First-principles data

Within LDA, Zr9O10 in C2, no. 5 (compare: mixture) is found to have a volume V calculated within the local density approximation (LDA) of 11.95 A^3/atom and a formation energy in the local density approximation of -3.144 eV atom⁻¹.
Experiment gives ZrNi3 (P63/mmc) a volume of 13.13 Å³/atom (diffraction). Ni3Sn-type ZrNi3 (compare: elements) was studied in LDA, where its volume V calculated within the local density approximation (LDA) equals 12.24 A^3/atom and its formation energy in the local density approximation equals -0.515 eV atom⁻¹.